First-principles data

ordered PdSe₀.₅S₀.₅ (space group P2/m) by r2SCAN+rVV10 => net spin moment 0.00 μB per atom
Mg2BeO3 (space group Cmc21) by r²SCAN => E_form -2.90 eV/atom
ordered Zr₀.₅Ti₀.₅Mn₂ (space group P6₃mc) by r²SCAN => density 6.41 g cm⁻³, formation energy with respect to competing phases 4 meV atom⁻¹, cohesive energy 4.03 eV/atom, density of states at the Fermi energy 0.56 per eV per atom
KLaRuH₆ (space group F-43m) by r²SCAN => net spin moment 0.00 μB per atom
SrTaCu₂As₃ (space group Pnma) by r²SCAN => cell volume per atom 19.2 Å³/atom
Li₆Mn₂ON₂S (space group P-1) by r²SCAN => computed E_gap 0.00 eV
Cu₃Pd(P₂O₇)₂ (space group P-1) by r2SCAN+rVV10 => cell volume per atom 11.6 Å³/atom
MnP-type PtGe(210) surface (space group Pnma) by GGA-PBEsol => surface energy γ 1.20 J m⁻²
KSb (space group P21/c) by r2SCAN+rVV10 => E_form -0.57 eV/atom; vs experiment: formation enthalpy -82.42 kJ/mol (298.15 K, National Bureau of Standards selected value)
TlRuO₄ (space group P-1) by r2SCAN+U => E_form -0.88 eV/atom
YRu₃P₄ (space group Cmcm) by r2SCAN+rVV10 => E_form -0.62 eV/atom
BaB₆O(113) surface (space group P4/mmm) by r²SCAN => surface energy γ 1.82 J m⁻²
bixbyite In2O3 (space group Ia-3) by HSE => computed E_gap 2.63 eV; vs experiment: band gap 2.9 eV (bixbyite, direct)
FeIn₂AlO₆ (space group P-6m2) by HSE => computed E_gap 3.14 eV
YPaO₄ (space group I4₁/amd) by r²SCAN => density 8.26 g cm⁻³, formation energy with respect to competing phases -156 meV atom⁻¹, cohesive energy 7.66 eV/atom
Fe2AlCrO6 (space group Pna21) by r2SCAN+U => shear elastic modulus 87 GPa, Young's modulus 227 GPa